Computed values

Compound	Space group	System	measured	Functional	Computed bandgap energy [eV]
Mg2Al3GaS4Se4	P1	-	-	PBEsol	2.70
Pb$_{3}$S$_{2}$Se	Immm, orthorhombic	(1 0 0) face, 4.2 Å film	-	HSEsol+SOC	1.89
Zr$_{4}$CrZn$_{3}$	P4/mmm, tetragonal	(1 1 0) face, 4.6 Å film	-	HSE06	0.00
wurtzite GaN	P63mc	-	band gap 3.4 eV (wurtzite, optical)	HSE06	3.19